With PET-MAD-S 1.6 (machine-learned potential), we obtain for ScV2 in I4/mmm, no. 139 a formation energy from the elements of 0.10 eV atom⁻¹.

Calculations on LiF2H in R-3m, no. 166 with PET-MAD-S 1.6 (machine-learned potential) yield a formation energy from the elements of -2.46 eV atom⁻¹. When it is measured, the formation enthalpy is -942.5 kJ/mol (298.15 K, National Bureau of Standards evaluation of thermochemical data).

Calculations on Ti2N2O in Cmc21, no. 36 with DFT (LDA) (remark: doubtful: it includes the strain energy of another functional's geometry) yield a formation energy from the elements of -2.10 eV atom⁻¹.

With r²SCAN+D3(BJ), we obtain for an isolated sheet of ZrSnSSe3 in Pm, no. 6 (1 monolayer) a formation energy from the elements of -0.95 eV atom⁻¹.

With DFT-PBEsol, we obtain for ordered Ca3Sn0.25Si0.75O in Im-3m, no. 229 a formation energy from the elements of -1.59 eV atom⁻¹.

Calculations on CrMnRuSb in F-43m, no. 216 with DFT-PBEsol (remark: doubtful) yield a formation energy from the elements of 0.04 eV atom⁻¹.

Calculations on Ni6InSn in P-6m2, no. 187 with OFR2 (remark: doubtful: it includes the strain energy of another functional's geometry) yield a formation energy from the elements of -0.13 eV atom⁻¹.

Calculations on Ag3PTe4 in Pmn21, no. 31 with DFT-r2SCAN yield a formation energy from the elements of -0.01 eV atom⁻¹.